First-principles data

## CuPbO₂ in Imma, No. 74
r²SCAN results
largest altermagnetic splitting: 0.21 eV
mean altermagnetic splitting: 0.040 eV
lead of the best altermagnetic order over the best other: 13.9 meV per magnetic atom

## HgPtLu in P6₃/mmc, No. 194
r²SCAN results
density: 15.35 g/cm³
energy above competing phases: 165 meV/atom
cohesive energy: 4.25 eV/atom
states at Fermi level: 0.66 per eV per atom

## Li2PbO2 in C2/c
r²SCAN results
formation energy: -1.6 eV/atom

## SnNaCsO₃ in Cmcm, No. 63
r²SCAN results
formation energy: -1.8 eV/atom

## CuYSe₂ in Pnma, No. 62
r²SCAN results
magnetic moment: 0.0 μB/atom

## YbBa₂SbO₆ in Fm3̄m, No. 225
r²SCAN results
volume: 15 Å³/atom
lab value: volume = 14.65 Å³/atom (diffraction)

## Mn₄ZnO₅ in I4̄, No. 82
r2SCAN+U results
volume: 13 Å³/atom

## AlKTe₂ in C2/c, No. 15
HSE06 results
magnetic moment: 0.0 μB/atom

## Co₃Re₃W₂B₄ in Pm, No. 6
r²SCAN results
density: 15.12 g/cm³
energy above competing phases: 162 meV/atom
cohesive energy: 6.61 eV/atom
states at Fermi level: 0.55 per eV per atom

## La₂Te₃ in R3̄c, No. 167
r2SCAN+D4 results
volume: 35 Å³/atom

## VSiB in Cmcm, No. 63
PBE results
magnetic moment: 0.0 μB/atom

## Cu2O(SeO3) in R3m
r²SCAN results
density: 4.84 g/cm³
energy above competing phases: 134 meV/atom
cohesive energy: 3.75 eV/atom

## SiHF₃ in P2₁/c, No. 14
HSE06 results
calculated least direct gap: 10.08 eV

## NdSmN2 in R-3m
r2SCAN+rVV10 results
formation energy: -1.7 eV/atom

## MnCoF₆ in P1̄, No. 2
r2SCAN+U results
formation energy: -2.5 eV/atom

## GeH₃AsO₆ in Pc, No. 7
r2SCAN+rVV10 results
formation energy: -1.3 eV/atom

## KSbSe₂ in C2/c, No. 15
HSE06 results
calculated least direct gap: 2.01 eV

## FeMn₃Y₂ in C2/m, No. 12
PBE results
volume: 17 Å³/atom

## ordered K₀.₅Na₀.₅Br in R3̄m, No. 166, start: r²SCAN
G0W0 from r2SCAN results
least direct gap by G0W0 from r2SCAN: 7.37 eV
excess of the least direct gap over the band gap by G0W0 from r2SCAN: 0.00 eV

## MnLu₂K₂O₅ in R3m, No. 160
r²SCAN results
formation energy: -2.8 eV/atom

## Ta₃HgTe₆ in P3̄m1, No. 164
r2SCAN+rVV10 results
calculated band gap: 0.0 eV

## Fe₃Sr₂O₆Te in I4/mmm, No. 139
r²SCAN results
calculated least direct gap: 1.57 eV

## KB₃P₄ in P4̄2₁m, No. 113
r2SCAN+rVV10 results
magnetic moment: 0.0 μB/atom

## MgO₂ in Pa3̄, No. 205
r2SCANh results
calculated band gap: 6.0 eV
lab value: MgO2 (Pa-3): optical gap = 4.41 eV (nanostructure, UV-Vis absorption)

## SnAg₂Te₂ in P3̄m1, No. 164
r2SCAN+rVV10 results
density: 7.19 g/cm³
cohesive energy: 3.09 eV/atom

## BiTl₂CsBr₆ in P2₁, No. 4
r2SCAN+rVV10 results
formation energy: -1.1 eV/atom

## CrAs in P6₃/mmc, No. 194
PBE results
largest atomic moment: 2.39 μB
magnetisation: 0.00 T
size of the spin polarisation at Fermi level: 0.0 %
lead of parallel spins over the best other order: -40 meV per magnetic atom
lab value: CrAs (phase not stated): ordered moment = 1.7 μB (for Cr, helimagnetic, ambient pressure, neutron diffraction); CrAs (zincblende, F-43m): saturation magnetisation = 0.704 T

## BaLiBr₃ in P2₁, No. 4
BEEF-vdW results
calculated least direct gap: 4.42 eV

## MgSiO₃ in Pna2₁, No. 33
r2SCAN0 results
magnetic moment: 0.0 μB/atom

## BaSeF in C2/m, No. 12
the RPA on the volume (on PBEsol's orbitals) results
volume by the RPA: 24.32 Å³ per atom

## Bi₂Fr₃Cl₉ in R3m, No. 160
HSE06 results
calculated band gap: 4.1 eV

## Cs₂CaO₄ in I4₁/amd, No. 141
HSE06 results
calculated band gap: 2.6 eV